Simulation summary

Zr2WVO8 (space group Cmmm); optB88-vdW; average DOS within approximately ±0.4 eV of the Fermi level 0.468 states/eV per atom; spin polarisation near the Fermi level 51.49 %; largest on-site spin moment 2.243 μB
Ta5NbC6 (space group P-6); rSCAN; calculated bandgap energy 0.0 eV
NiCo2Si6 (space group P-3m1), (0001) biaxial strain, ε = -2.4%; GGA-PBEsol; volume per atom 12 Å³/atom
Ta2LiNaSe6 (space group Cmmm); MACE-MPA-0 (machine-learned potential); ΔEf -0.7 eV/atom
CSi15 (space group Amm2); PET-OMAD-S (machine-learned potential); volume per atom 19 Å³/atom
Cu2O (space group Pn-3m), +3% uniaxial strain along [111], other dimensions held; PET-OMat-S (machine-learned potential) (remark: without LO-TO splitting); highest phonon wavenumber at q = 0 (without LO–TO splitting) 601 1/cm; vs measured: unstrained Cu2O (Pn-3m): highest zone-centre phonon 79 meV, or 637 cm⁻¹ (Γ4- (Γ15-) mode)
ordered ZrS0.5Se1.5, 2D sheet; DFT-LDA; calculated bandgap energy 0.6 eV
B1 InN; LAK (remark: without LO-TO splitting); highest phonon wavenumber at q = 0 (without LO–TO splitting) 254 1/cm; vs measured: InN (F-43m): highest zone-centre phonon 457 cm⁻¹ (film, Raman scattering)
VTiZrN3 (space group P3m1), under uniaxial strain of +0.8% in the [1-100] direction; GGA-PBEsol; average DOS within approximately ±0.2 eV of the Fermi level 0.499 states/eV per atom; energy relative to the unstrained structure 0.741 meV/atom; longitudinal stress in uniaxial tension (+) or compression (−) 3.014 GPa
CdMgSiGeO6 (space group R3); GGA-PBE (remark: doubtful: it includes the strain energy of another functional's geometry); ΔEf -1.9 eV/atom
Pb4SSeTe2 (space group R3m); GGA-PBEsol; ΔEf -0.3 eV/atom
InAuS2 (space group P3m1); GGA-PBEsol; average DOS within approximately ±0.2 eV of the Fermi level 0.178 states/eV per atom
InGaAl4P6 (space group C222); SevenNet-l3i5 (machine-learned potential); volume per atom 22 Å³/atom
R8 Ge (space group R-3); GFN1-xTB (tight binding); average DOS within approximately ±0.2 eV of the Fermi level 0.089 states/eV per atom
In2GaAs2Sb (space group P-3m1), -2.4% biaxial strain in the (0001) plane, other dimensions held; MACE-MPA-0 (machine-learned potential); energy relative to the unstrained structure 11.32 meV/atom; average in-plane stress (tensile positive) -3.421 GPa
ordered ZnSe0.5Te0.5 (space group R3m), (0001) biaxial strain, ε = -2.4%; Stillinger-Weber (force field); volume per atom 25 Å³/atom